First-principles data

(100) ordered W0.5Mo0.5 surface [No. 65], 7.9-Å-thick slab; DFT (PBEsol); work function 4.15 eV
nickel monosilicide, (001)-oriented film, ca. 14 Å thick, outermost nickel exchanged for palladium; DFT (PBEsol); work function 4.61 eV
HfSn2, (0001)-oriented film, ca. 13 Å thick; DFT (PBEsol); work function 4.06 eV
MoSeTe [No. 160], freestanding sheet, 4 ML; PBE+D3(BJ) (remark: doubtful); work function 5.39 eV
(100) Co2Cu surface [No. 12], 9.0-Å-thick slab; RPBE; work function 4.33 eV
rock-salt TiC [Fm-3m], (001) surface, 10.8 Å film; DFT (PBE); work function 4.58 eV [lab value: work function = 3.8 eV ((001) face, experiment quoted from Oshima et al.)]
(110) YHg surface [No. 221], 7.8-Å-thick slab; optB88-vdW; work function 3.90 eV
PbSnO2 [No. 99], freestanding sheet, 3 ML; DFT-LDA (remark: doubtful); work function 5.42 eV